According to r2SCANh, HgCdO2 (space group C2/m) has an average volume per atom of 16.1 Å^3/atom. As measured, it has a volume of 15.04 Å³/atom (diffraction).

According to r2SCAN+rVV10, Hg3CoO2F6 (space group R-3m, no. 166) has a magnetic moment per atom of 0.01 Bohr magnetons per atom.

According to r2SCAN+rVV10 with independent particles and HSE06's gap, where absorption reaches 1 per μm, Cs4Sn3I2Br10 (space group C2/m, no. 12) (gap: HSE06, wavelength: 1550, thickness: 500) (remark: by direct transitions alone, 0.06 eV above the indirect gap) has a photon energy at which the absorption coefficient reaches 1 μm⁻¹ of 0.62 eV.

According to r2SCAN+U, SrLa3Fe4O12 (space group P21/m) has a ρ of 6.36 g/cm3, a decomposition energy ΔEd (compound minus competing phases) of 7 meV per atom and a D(EF) of 0.03 per eV per atom.

At the GGA-PBE level, BiF3 (space group R-3) shows an E_form of -2.32 eV/atom. When BiF3 (cubic, Fm-3m) is measured, the formation enthalpy is -904 kJ/mol.

According to r2SCAN+rVV10, FeVO2(OH)2 (space group P21, no. 4) has an E_form of -1.76 eV/atom.

According to HSE, anti-K2NiF4-type Ba4Sb2O has a magnetic moment per atom of 0.00 Bohr magnetons per atom.

At the r2SCAN+U level, NiO(OH) (space group Cm) shows an average volume per atom of 8.2 Å^3/atom.